A film with its surfaces parallel to the (001) planes of tantalum carbide (approximately 9 Å thick, with Nb on the outermost Ta sites) was studied in LDA, where its vacuum work function equals 3.85 eV.

the (100) orthorhombic SiGe surface [Pmma] (H-terminated 7.9 Å slab) was studied in revPBE, where its calculated minimum vertical band gap equals 1.341 eV.

Within PBE, the (111) surface of CoCu2 [Fm-3m] (9.6 Å film) (remark: doubtful: the cells may differ in a second way, such as a distortion that only some of them made, so their differences needn't come from the stated change) is found to have a specific surface energy of 0.19 J/m².

Within PBEsol, cubic Pb$_{4}$Te$_{3}$S [Pm$\bar{3}$m] is found to have a density of 8.152 g/cm³, a ⟨d$_{NN}$⟩ of 3.164 angstrom, a unit-cell parameter a of 6.328 angstrom, an average distance d$_{avg}$ from S to the 6 nearest atoms of 3.164 angstrom and an average distance d$_{avg}$ from Te to the 6 nearest atoms of 3.164 angstrom.

Cr2Te3 [R-3] was studied in PET-OMat-S (machine-learned potential), where its formation enthalpy equals -0.21 eV/atom.

Within PBE, the (010) orthorhombic Sc$_{2}$GaN$_{3}$ surface [Immm] (9.0 Å thick layer) is found to have a ⟨d$_{NN}$⟩ of 2.171 angstrom, a height difference between the highest and lowest nuclei in the film of 6.807 angstrom and a minimum nearest-neighbour distance of 2.151 angstrom.

Within HSE06, the point defect In$_\text{Si}$ (4-fold site) in orthorhombic Ge$_{3}$Si$_{3}$N$_{8}$ [Imm2] (on 1 of 6 sublattice sites) (remark: doubtful: the moment doesn't fit the electron count, so bands are partly filled on this k-mesh) is found to have a calculated largest eigenvalue gap in the neighborhood of the Fermi level of 2.798 eV, a calculated energy gap between occupied and unoccupied states of 0.000 eV, a total spin magnetic moment of the cell of 0.735 μ_B and a largest on-site spin moment of 0.175 μ_B.

the (11$\bar{2}$0) trigonal GaAlNP surface [P3m1] (3.5 Å thick layer) was studied in HSE06, where its calculated bandgap energy equals 3.33 eV.

Within PBE, the (110) cubic NiPdSi surface [F$\bar{4}$3m] (9.8 Å thick layer) is found to have a vacuum work function of 4.85 eV.

Al2Ga2PAs2Sb [P2] was studied in PBEsol, where its m$_{e}$* equals 0.09 m0.

The point defect V$_\text{Sc}$ (q = 0) in rhombohedral scandium aluminate [R$\bar{3}$] (40 atoms per supercell) was studied in WC, where its total spin magnetic moment of the cell equals 3 μ_B and its largest on-site spin moment equals 0.359 μ_B.

Within r2SCAN, tetragonal Y$_{2}$PtZn [P4/mmm] is found to have a density of states within about 0.4 eV of the Fermi energy of 0.551 states/eV per atom.

cubic RuIr$_{3}$ [Pm$\bar{3}$m] was studied in PBE (remark: doubtful), where its modulus of rigidity (Hill average) equals 232.2 GPa, its Hill-averaged Poisson ratio equals 0.224, its isotropic aggregate V$_{P}$ equals 5.761 km s⁻¹, its transverse sound velocity v$_{t}$ of the polycrystalline aggregate equals 3.437 km s⁻¹ and its θ$_{D}$ from elastic constants equals 466.4 K.

The point defect In$_\text{i}$ (q = 0) in rhombohedral In$_{2}$SeS [R3m] (28 atoms per supercell, pure elements as reference) was studied in PBE+D3(BJ) (remark: doubtful), where its formation energy E$_{f}$ equals 1.66 eV.

Within PBEsol, the (010) orthorhombic SnSi$_{2}$ surface [Imm2] (H-terminated 12.3 Å slab) is found to have an ionization potential of 4.43 eV.

Within LDA, a neutral Ga vacancy in GaAlO3 [R-3] (40-atom cell, from the pure elements) (remark: doubtful: it includes the strain energy of another functional's geometry) is found to have a formation energy E$_{f}$ of 9.70 eV.

Al4ZrTiO10 [Amm2] was studied in rigid-ion Morse (force field), where its V/N equals 10.7 Å³/atom.

Within PBEsol, the (11$\bar{2}$0) trigonal CoPtCu surface [P3m1] (6.6 Å thick layer) is found to have a density of states within about 0.2 eV of the Fermi energy of 1.076 states/eV per atom, a degree of spin polarisation around E$_{F}$ of -54.45 % and a largest on-site spin moment of 1.914 μ_B.

Within PBEsol, the point defect Mn$_\text{Fe}$ (site 4 of 6) in monoclinic Fe$_{9}$CoPt$_{2}$ [P2/m] (with 5.56% manganese) is found to have a unit-cell parameter a of 5.028 angstrom, a b of 4.059 angstrom, a lattice parameter c of 7.120 angstrom, an avg. dopant–NN distance (14 neighbors) of 2.707 angstrom and a per-atom volume change ΔV/V$_{0}$ of 0.380 %.

Within PBEsol+D3, the (010) surface of Hg2ZnTe3 [Imm2] (6.9 Å film) is found to have an ionization potential of 4.99 eV.

tetragonal In$_{2}$GaScN$_{4}$ [I$\bar{4}$] was studied in PET-MAD-S 1.6 (machine-learned potential), where its V/N equals 14.2 Å³/atom.

Within r2SCAN, the point defect P$_\text{S}$ in a sheet of Nb$_{2}$CS$_{2}$ (with 12.5% phosphorus) (remark: doubtful) is found to have a vacuum work function of 6.00 eV.

monoclinic Ga$_{2}$Al$_{3}$As$_{2}$Sb$_{3}$ [Cm] was studied in PW91, where its harmonic mean of the directional hole effective masses equals 0.286 m0.

Within HSE06@PBE, monoclinic Al$_{3}$GaO$_{6}$ [Cm] is found to have a calculated largest eigenvalue gap in the neighborhood of the Fermi level of 5.802 eV and a calculated energy gap between occupied and unoccupied states of 5.802 eV. In experiments on Al3GaO6 (alloy, R-3c), the band gap is 7.88 eV (film, XPS energy-loss onset).

Within PBEsol, the (001) facet of anhydrite (calcium sulfate) [Cmcm] (10.5 Å thick layer) is found to have an ionization potential of 7.16 eV.

Within MACE-MPA-0 (machine-learned potential), triclinic ScInSiGeO$_{7}$ [P1] is found to have a modulus of rigidity (Hill average) of 54.54 GPa, an E$_{VRH}$ of 144.7 GPa and a highest zone-center phonon frequency of the computed cell of 1004 1/cm.

Within PBEsol, the (11$\bar{2}$0) hexagonal HfNbC$_{2}$ surface [P$\bar{6}$m2] (8.0 Å thick layer) is found to have a vacuum work function of 3.81 eV.

A (11-20) film of CdS (about 8 Å thick) was studied in PBE, where its CBM depth below vacuum equals 4.06 eV.

The point defect V$_\text{Se}$ (q = 0) in tetragonal Sc$_{2}$O$_{2}$Se [I4/mmm] (45 atoms per supercell, pure elements as reference) was studied in r2SCAN, where its formation energy E$_{f}$ equals 3.71 eV.

Within HSE03, Cd2Zn2SiGeS8 [C2/m] is found to have a calculated bandgap energy of 0.72 eV.

Within PBE, the (110) cubic TiFe surface [Pm$\bar{3}$m] (12.4 Å thick layer) (remark: doubtful: it includes the strain energy of another functional's geometry) is found to have a specific surface energy of 2.57 J/m².

Within r2SCAN, a sheet of WSSe [R3m] (4 layers) (remark: doubtful) is found to have an ionization potential of 5.81 eV.